[HSE06 hybrid DFT] HgCd2Te3 (mercury cadmium telluride) (space group Pmn21): computed band-gap energy = 0.85 eV
[DD-r2SCANH] ZrRhAs (zirconium rhodium arsenide) (space group F-43m): computed band-gap energy = 1.73 eV
[GGA-PBEsol] Fe-Au compound FeAu3 (space group Pmmn): computed band-gap energy = 0.00 eV
[LAK] KCuAl2Se4 (potassium copper aluminum selenide) (space group I-4): computed band-gap energy = 1.44 eV
[GW (G₀W₀@r2SCAN)] Mg3Zn2STe4 (space group Cm): computed band-gap energy = 3.10 eV
[AM05] NbTi2InB (niobium titanium indium boride) (space group P4/mmm): computed band-gap energy = 0.00 eV
[HSE06 hybrid DFT] In2GaAl3As6 (indium gallium aluminum arsenide) (space group P3m1): computed band-gap energy = 1.10 eV
[HSE06 hybrid DFT] Y2Sc2O (yttrium scandium oxide) (space group P4/mmm): computed band-gap energy = 0.00 eV
[DFT-LDA] LiScO2 (lithium scandate) (space group I41/amd): computed band-gap energy = 3.88 eV
[HSE06 hybrid DFT] W-Ni-Mg compound WNi3Mg2 (space group P4/mmm): computed band-gap energy = 0.00 eV
[r2SCAN meta-GGA] Al3Y2GaN6 (aluminum yttrium gallium nitride) (space group P-6m2): computed band-gap energy = 1.30 eV
[HSE06 hybrid DFT] CsK2Cl3 (space group P-3m1): computed band-gap energy = 6.23 eV
[mBJ] CdGaSbS (space group R3m), biaxially strained by -2.4% in the (11-20) plane: computed band-gap energy = 1.18 eV
[GGA-PBEsol] LaLu2Zn (space group P4mm), on the lattice of LaSc2Zn: computed band-gap energy = 0.00 eV
[DFT-LDA] Ir-Rh compound IrRh2 (space group Immm): computed band-gap energy = 0.00 eV
[HSE06 hybrid DFT] HfTiCSb (space group P-6m2): computed band-gap energy = 0.00 eV
[r2SCAN meta-GGA] theta-MnN (space group I4/mmm), +3% uniaxial strain along [110], other dimensions held: computed band-gap energy = 0.00 eV
[HSE06 hybrid DFT] Cs2SnHgCl6 (space group R-3), on the lattice of Cs2SnHgBr6: computed band-gap energy = 1.30 eV
[r2SCAN meta-GGA] Cd4STe3 (space group R3m): computed band-gap energy = 0.67 eV
[rVV10] C2Cl4S2 (space group P21/c), at 3 GPa: computed band-gap energy = 2.59 eV
[GGA-PBEsol] MgZnSiO4 (space group Cmc21): computed band-gap energy = 3.08 eV
[HSE06 hybrid DFT] Cd8S6SeTe (space group R3m), +2% uniaxial strain parallel to [0001]: computed band-gap energy = 0.43 eV
[GW (G₀W₀@r2SCAN)] BaNb2O6 (barium metaniobate) (space group C2/m), -0.8% uniaxial strain parallel to [001]: computed band-gap energy = 5.50 eV; vs expt.: unstrained BaNb2O6 (C2221): band gap 3.77 eV (powder, diffuse reflectance)
[GGA-PBEsol] CaNi4O8 (calcium nickel oxide) (space group R-3m), -1.5% uniaxial strain parallel to [0001]: computed band-gap energy = 0.00 eV